Calculated properties

When MoB4 (Immm) (+2% biaxial strain in the (001) plane, other dimensions held) is calculated with GGA-PBEsol, the near-Fermi-level density of states (DOS, window half-width ≈ 0.2 eV) is 0.093 states/eV per atom, the strain energy is 13.41 meV atom⁻¹ and the average in-plane stress (tensile positive) is 12.34 GPa. When NbOSe (Cmmm) is calculated with WC, the near-Fermi-level density of states (DOS, window half-width ≈ 0.2 eV) is 0.546 states/eV per atom. When BaSr2Ti3O9 (P-3m1) is calculated with r²SCAN, the mean atomic volume is 12.2 Å^3/atom. We ran GGA-PBEsol on β-Fe2PO5 (I4_1/amd) (+1.6% strain applied along the [001] axis) and found that its magnetic moment is 0.00 μ_B/atom. We ran RPBE on InAl (R-3m) (at 2 GPa) and found that its near-Fermi-level density of states (DOS, window half-width ≈ 0.2 eV) is 0.422 states/eV per atom and its Fermi velocity averaged over the Fermi surface is 14.00 10⁵ m/s. We ran GGA-PBE on RbNiCl3 (rubidium nickel trichloride) (P6_3/mmc) and found that its mean atomic volume is 26.0 Å^3/atom. In the lab, RbNiCl3 (P63/mmc) shows a volume of 24.74 Å³/atom (diffraction). When a 2D sheet of GaGe2SbS5 is calculated with HSE06@PBE, the calculated lowest direct bandgap is 1.067 eV. When Ti2Mo2CN (I-4m2) (P = 6 GPa) is calculated with r²SCAN, the near-Fermi-level density of states (DOS, window half-width ≈ 0.2 eV) is 0.791 states/eV per atom. When ZrTi3VN5 (I4mm) is calculated with RPBE, the near-Fermi-level density of states (DOS, window half-width ≈ 0.2 eV) is 0.517 states/eV per atom, the spin polarization ratio near the Fermi energy is 15.55 % and the largest on-site spin moment is 1.045 Bohr magnetons. We ran HSE03 on ScSbSe2Te (R3m) and found that its calculated band-gap energy is 1.27 eV. We ran WC on SmSbTe (P4/nmm) and found that its magnetic moment is 1.78 μ_B/atom. We ran GGA-PBEsol on w-BN (P63mc) (+1.5% biaxial strain in the (10-10) plane) and found that its static dielectric constant ε_0 is 7.0. As measured, unstrained BN (hexagonal, P63/mmc) has a static permittivity of 4 (ceramic, hot isostatically pressed, porosity up to 2%).